{"compound": "hexagonal ZnS", "space_group": "P63mc", "method": "DFT-r2SCAN", "average volume per atom [Å^3/atom]": 19.6, "expt.": "volume = 19.78 Å³/atom (16-layer polytype, diffraction)"}
{"compound": "orthorhombic CuAlSeS", "space_group": "I212121", "system": "S-site vacancy", "method": "r2SCAN with HSE06 band edges", "ZPL position for hole capture by a center of charge -1 [eV]": 1.93, "E_rel (h⁺ capture at q = -1) [eV]": 0.23, "average phonon energy for hole capture in charge state -1 [meV]": 27, "lower-bound estimate of the Huang–Rhys parameter S for hole trapping in charge state -1": 8.2, "classical barrier for nonradiative hole capture in charge state -1 [eV]": 3.21, "peak photon energy emitted if hole capture by the -1 charge state is radiative [eV]": 1.70}
{"compound": "Y3Ga0.25Al0.75C", "space_group": "Pm-3m", "system": "chemically disordered alloy", "method": "DFT-r2SCAN", "enthalpy of formation [eV per atom]": -0.55}
{"compound": "tetragonal AgMg2GaTe4", "space_group": "I-42m", "system": "antisite Ga on the Mg sublattice, in the growth that favours it most", "method": "r2SCAN+rVV10 with HSE06 band edges", "formation energy (charge +1, Fermi level at VBM) [eV]": -0.72, "formation energy (charge -1, Fermi level at VBM) [eV]": 2.67}
{"compound": "alpha-HgS", "system": "S interstitial", "method": "r2SCAN+rVV10 with HSE06 band edges", "remark": "further charges may be stable", "0–0 transition energy for electron capture starting from charge state +2 [eV]": 1.45, "relaxation energy E_rel (electron capture, initial charge +2) [eV]": 1.04}
{"compound": "h-BN", "space_group": "P63/mmc", "system": "B on N's site next to Be on B's site", "method": "DFT-HSE06", "association energy (positive if bound) for B_N^0 + Be_B^0 → (B_N-Be_B)^0 [eV]": 2.22, "association energy (positive if bound) for B_N^0 + Be_B^- → (B_N-Be_B)^- [eV]": -0.03, "association energy (positive if bound) for B_N^- + Be_B^- → (B_N-Be_B)^2- [eV]": -1.02}
{"compound": "monoclinic Sn3Se4", "space_group": "C2/m", "system": "(001) slab, Sn termination above Se and, on the other side, Se termination above Sn", "method": "r2SCAN+rVV10", "surface energy γ̄ (mean of top and bottom surfaces) [J/m^2]": 0.31, "average tensile surface stress (τ11 + τ22)/2 [N/m]": 0.4}
{"compound": "CsCl-type CaPd", "system": "(100) slab, Ca termination above Pd", "method": "DFT-r2SCAN", "work function φ [eV]": 3.10}
{"compound": "RbBa4Sb3O", "space_group": "I4/mcm", "system": "(112) surface, ending in half a plane of Rb2O2 over Ba, from the bulk band edges", "method": "DFT-HSE06", "CBM depth below vacuum [eV]": 0.94}
{"compound": "orthorhombic NH4MgPO4·6H2O", "space_group": "Pmn21", "system": "Mg-site Tm, in equilibrium with the phases into which the crystal would decompose", "method": "r2SCAN+rVV10 with HSE06 band edges", "formation energy for EF in the middle of the band gap [eV]": 1.59}
{"compound": "rutile GeO2", "space_group": "P42/mnm", "system": "Ga on Ge's site", "method": "r2SCAN with HSE06 band edges", "remark": "further charges may be stable", "luminescence band width at 300 K for capture of an electron by the defect with charge 0 [eV]": 0.66}
{"compound": "nordenskiöldine (CaSn(BO3)2)", "system": "(01-12) slab, a half-occupied layer of O termination above B, O, a half-occupied layer of O and CaSn, from the bulk band edges", "method": "DFT-r2SCAN", "CBM depth below vacuum [eV]": 3.32}
{"compound": "cubic ordered Ga0.25Al0.75P", "space_group": "P-43m", "system": "P interstitial", "method": "r2SCAN with HSE06 band edges", "ZPL position for hole capture by a center of charge 0 [eV]": 1.26, "E_rel (h⁺ capture at q = 0) [eV]": 0.82, "average phonon energy for hole capture in charge state 0 [meV]": 17, "lower-bound estimate of the Huang–Rhys parameter S for hole trapping in charge state 0": 48.8, "classical barrier for nonradiative hole capture in charge state 0 [eV]": 0.06}
{"compound": "rhombohedral CdGa4Sb4Se", "space_group": "R3m", "system": "Ga-site Si, site 3a at 0 0 0.6, in the growth that favours it most", "method": "r2SCAN+rVV10 with HSE06 band edges", "formation energy for EF in the middle of the band gap [eV]": 0.57}
{"compound": "w-AlN", "system": "Zr–O complex (Zr_Al–O_N)", "method": "DFT-HSE06", "(-/2-) level relative to the valence band maximum [eV]": 5.35, "(-/2-) level's depth below the conduction band minimum [eV]": 0.25}
{"compound": "monoclinic Ca3Al2As4", "space_group": "C2/c", "system": "self-trapped hole polaron", "method": "DFT-r2SCAN", "remark": "no self-trapped carrier was found", "energy gain upon self-trapping [eV]": 0.00}